MgSiO3 (R-3c)
functional: PBEsol
c33: 149.4 GPa
c44: 45.36 GPa
Hill-averaged Poisson ratio: 0.268
isotropic aggregate V_P: 7.654 km/s
aggregate shear-wave velocity V_S: 4.306 km/s
elastic-constant Debye temperature T_D: 652.7 K
experiment: MgSiO3 (Pbca): Poisson's ratio 0.215 (295 K, Voigt-Reuss-Hill average of measured elastic constants), Debye temperature 732 K (single crystal, from elastic constants, mean sound speed from measured single-crystal elastic constants); MgSiO3 (bridgmanite, Pnma): longitudinal speed of sound 10.94 km/s; MgSiO3 (orthorhombic): transverse speed of sound 4.864 km/s (single crystal, 298 K, Hill average from single-crystal elastic constants, Brillouin scattering)

cubic Ca₄S₃O (Pm3̄m)
functional: PET-MAD-S 1.6 (machine-learned potential)
remark: doubtful: the cell and its end members may not have kept one structure
mixing energy relative to CaO and CaS in the Fm3̄m structure: 187.6 meV atom⁻¹

trigonal YScInN₃ (P3m1)
functional: PBEsol
lowest zone-center optical phonon frequency (negative if imaginary): 104.0 cm⁻¹
average high-frequency dielectric constant: 9.373
directionally averaged long-wavelength refractive index: 3.062

orthorhombic BN (Fmm2), -0.5% biaxial strain parallel to (010)
functional: vdW-DF-cx
V/N: 9 Å^3/atom
experiment: unstrained BN (F-43m): volume 5.91 Å³/atom (diffraction)